At the PW91 level, ZnCd₂CuO₄ [Amm2] shows a net spin moment of 0.12 μ_B/atom. At the LDA+U level, Mn₂SrBaO₆ [Fm3̄m] (remark: not the ground state) shows a net spin moment of 0.63 μ_B/atom. At the vdW-DF-C09 level, calcite-type vanadium(III) borate (ferromagnetic configuration) shows a net spin moment of 0.40 μ_B/atom. In the lab, VBO3 (R-3c) shows a net moment of 0.362 μB/atom (from static magnetisation). At the PBEsol level, Co₂Pd₄Si₃ [Amm2] shows a net spin moment of 0.08 μ_B/atom.